{"compound": "orthorhombic KNaTe(001) surface", "space_group": "Pnma, #62", "system": "13.9 Å film", "method": "PBEsol", "electron affinity [eV]": 1.69}
{"compound": "monoclinic SbBr3", "space_group": "C2/m, #12", "system": "two-dimensional (2D) nanosheet, 2 layers", "method": "vdW-DF", "calculated band gap [eV]": 2.38}
{"compound": "monoclinic Zr3NbW2N6", "space_group": "Cm, #8", "method": "optB88-vdW", "energy of formation [eV/atom]": -1.14}
{"compound": "Hf3Se5Te", "system": "two-dimensional (2D) nanosheet", "method": "PBE", "ionization energy [eV]": 5.32}
{"compound": "cubic CaZnMn4Se8", "space_group": "F-43m, #216", "method": "vdW-DF", "remark": "not the ground state", "density of states within about 0.4 eV of the Fermi level [states/eV per atom]": 0.483, "spin polarisation near the Fermi level [%]": 71.68, "largest spin moment on one atom [μB]": 3.793}
{"compound": "rhombohedral NbSTe", "space_group": "R3m, #160", "system": "two-dimensional (2D) nanosheet, 1 layer", "method": "vdW-DF-C09", "remark": "doubtful", "work function [eV]": 5.28}
{"compound": "cubic ZrPtGe(110) surface", "space_group": "F-43m, #216", "system": "10.8 Å film", "method": "PBE", "remark": "doubtful: the gap is so narrow that the bands may be crossed or inverted", "calculated smallest direct gap [eV]": 0.218}
{"compound": "K5Ba2Sb3", "space_group": "I4/mmm", "system": "(100) surface, 11.6 Å film", "method": "PBEsol", "mean distance to the nearest neighbour [Å]": 3.465, "distance between the film's outermost nuclei [Å]": 9.620, "shortest distance between two atoms [Å]": 3.383}
{"compound": "rhombohedral ordered HgS0.5Te0.5(11-20) surface", "space_group": "R3m, #160", "system": "4.4 Å film", "method": "SevenNet-0 (machine-learned potential)", "surface energy [J/m2]": 0.02}
{"compound": "rhombohedral ordered AlAs0.5Sb0.5(11-20) surface", "space_group": "R3m, #160", "system": "6.3 Å film", "method": "r2SCAN", "surface energy [J/m2]": 0.73}
{"compound": "δ3-MoN", "system": "O incorporated on the N sublattice (site 2 of 2), 1 in 16", "method": "PBE", "density of states within about 0.4 eV of the Fermi level [states/eV per atom]": 0.386}
{"compound": "rhombohedral ordered Mg0.5Zn0.5Te(11-20) surface", "space_group": "R3m, #160", "system": "4.4 Å film", "method": "PBEsol", "mean distance to the nearest neighbour [Å]": 2.603, "distance between the film's outermost nuclei [Å]": 2.866, "shortest distance between two atoms [Å]": 2.557}
{"compound": "orthorhombic CsI3(001) surface", "space_group": "Pnma, #62", "system": "5.2 Å film", "method": "r2SCAN", "calculated smallest direct gap [eV]": 2.380, "observed": "bulk CsI3 (Pnma): band gap 1.79 eV (single crystal)"}
{"compound": "monoclinic ScGaInAlO6", "space_group": "Cm, #8", "method": "PBE", "energy of formation [eV/atom]": -2.54}
{"compound": "NiS", "system": "(001)-cut slab, about 14 Å thick, with O for the outermost S", "method": "r2SCAN", "remark": "doubtful", "work function [eV]": 5.37}
{"compound": "orthorhombic ordered Cd0.25Mg0.25Zn0.5Se0.5Te0.5", "space_group": "Cmm2, #35", "method": "PBE", "energy of formation [eV/atom]": -0.66}
{"compound": "CdCl2", "system": "Sb incorporated on the Cd sublattice in a sheet, 8.33% Sb", "method": "r2SCAN", "ionization energy [eV]": 4.88}
{"compound": "Sb2Se2Te", "space_group": "R3m", "system": "sheet, 1 layer", "method": "HSE06@PBE", "remark": "doubtful", "ionization energy [eV]": 5.06}
{"compound": "TiNb2MoSi8", "space_group": "C222", "system": "neutral Nb vacancy, 24-atom cell, from the pure elements", "method": "AM05", "remark": "doubtful: it includes the strain energy of another functional's geometry", "defect formation energy [eV]": 3.45}
{"compound": "ZrS2", "space_group": "Pca21", "method": "LDA", "remark": "doubtful: it includes the strain energy of another functional's geometry", "energy of formation [eV/atom]": -1.64, "observed": "ZrS2 (P-3m1): formation enthalpy -135.3 kcal/mol, or -1.956 eV/atom (298 K)"}
{"compound": "monoclinic ordered PbZr0.5Ti0.5O3", "space_group": "Pm, #6", "system": "neutral vacant O site (next to 2 Zr), 30-atom cell, from the pure elements", "method": "MACE-MPA-0 (machine-learned potential)", "remark": "doubtful: it relaxed to a cell whose proportions differ from the given one's by over 8%", "defect formation energy [eV]": 5.34}
{"compound": "PtCoOSe", "space_group": "R3m", "system": "(11-20) surface, 4.7 Å film", "method": "PBE", "mean distance to the nearest neighbour [Å]": 2.020, "distance between the film's outermost nuclei [Å]": 3.697, "shortest distance between two atoms [Å]": 1.860}
{"compound": "CuSnO2", "system": "two-dimensional (2D) nanosheet", "method": "PBEsol", "work function [eV]": 4.60}
{"compound": "alpha-Hg2MoO4", "system": "two-dimensional (2D) nanosheet, 1 layer", "method": "LDA", "calculated smallest direct gap [eV]": 2.542}